First-principles data

[GGA-PBEsol] chalcopyrite AgGaSe2 in I-42d, at 1.5 GPa: softest optical mode frequency at q = 0 (negative if unstable) = 17.02 cm⁻¹
[r²SCAN] HfTa3Rh4 in Cm, #8, -0.8% equibiaxial strain in (001): density of states N(E) averaged over approximately EF ± 0.2 eV = 0.731 states/eV per atom
[r²SCAN] Nb3Ru in Immm (remark: without LO-TO splitting): highest-frequency Γ mode without LO–TO splitting = 263 cm⁻¹
[SOGGA] Sc4AgAl3 in Pmmm: volume = 19.0 Å³/atom
[GGA-PBEsol] LaCo3Pd2 in Cmmm, -3% uniaxial strain along [010]: softest optical mode frequency at q = 0 (negative if unstable) = 70.05 cm⁻¹
[GGA-PBEsol] Ti4WRu3 in P4/mmm, #123: ρ(300 K) = 10.9 μΩ·cm
[GGA-PBEsol] AgAlO2 in P63/mmc, #194, [11-20], [0001] shear strain component = +3.38%: energy relative to the unstrained structure = 0.789 meV/atom, tangential stress = 0.667 GPa
[SCAN] Au2CaGeSe2Te2 in C2, #5 (remark: doubtful: it includes the strain energy of another functional's geometry): formation energy from the elements = -0.56 eV atom⁻¹
[GGA-PBEsol] Mg3ZnS2SeTe in Pm, #6: effective mass of electrons = 0.19 mₑ
[AM05] MnGaGe in P4/nmm, #129, -2.4% strain along the [100] axis, no transverse cell relaxation (remark: doubtful): energy relative to the unstrained structure = 5.249 meV/atom
[GGA-PBEsol] Ag2PbO2 in C2/c, #15, +1.2% equibiaxial strain in (010): volume = 17.1 Å³/atom; vs lab value: unstrained Ag2PbO2 (C2/c): volume 17.34 Å³/atom (diffraction)
[GGA-PBEsol] Rb2LiGaF6 in Fm-3m: static dielectric constant ε0 = 10.1
[GGA-PBEsol] CsTlCu2Br3Cl in P1, -1.2% biaxial strain in the (001) plane: volume = 32.5 Å³/atom
[MACE-MPA-0 (machine-learned potential)] La2W4PbSiGe2C2 in I4mm, #107: Hill shear modulus = 64.21 GPa, VRH-averaged elastic modulus E = 166.1 GPa, elastic constant C11 = 310.4 GPa, elastic constant C12 = 171.1 GPa, elastic constant C13 = 85.91 GPa, elastic constant C33 = 114.8 GPa
[GGA-PBEsol] half-Heusler HfRhBi: direction-averaged hole mass mh (harmonic mean) = 0.211 mₑ, Hill shear modulus = 55.92 GPa, VRH-averaged elastic modulus E = 148.1 GPa, elastic constant C11 = 216.3 GPa, elastic constant C12 = 102.0 GPa
[Stillinger-Weber (force field)] Cd5S2SeTe2 in R3m, #160: Hill shear modulus = 26.70 GPa, VRH-averaged elastic modulus E = 67.89 GPa, elastic constant C11 = 83.13 GPa, elastic constant C12 = 31.48 GPa, elastic constant C13 = 30.14 GPa, elastic constant C33 = 95.94 GPa
[GGA-PBEsol] BaCuZn2 in R3m, #160: formation energy from the elements = -0.15 eV atom⁻¹
[AM05] Rb3TeF in Pm-3m, +3% biaxial strain in the (001) plane: calculated E_gap = 1.88 eV
[r²SCAN] spinel ZnGa2O4 in Fd-3m, #227: calculated E_gap = 3.18 eV
[HSE06] TaVAu6 in Cmmm, #65: volume = 17.3 Å³/atom
[HSE06] TiMoGe in I4/mmm, #139: density of states N(E) averaged over approximately EF ± 0.2 eV = 0.507 states/eV per atom
[AM05] In2Ga2AlP5 in Imm2, #44 (remark: doubtful: it includes the strain energy of another functional's geometry): formation energy from the elements = -0.34 eV atom⁻¹
[HSE06] K2Pd2PtTe4 in C2/m, #12 (remark: doubtful: the cell and its end members may not have kept one structure): energy of mixing ΔE_mix (reference states: K2Pt3Te4 and K2Pd3Te4, both in space group Fmmm) = -2.663 meV/atom
[GGA-PBEsol] SrZn2Al2 in Fmmm, #69: density of states N(E) averaged over approximately EF ± 0.4 eV = 0.387 states/eV per atom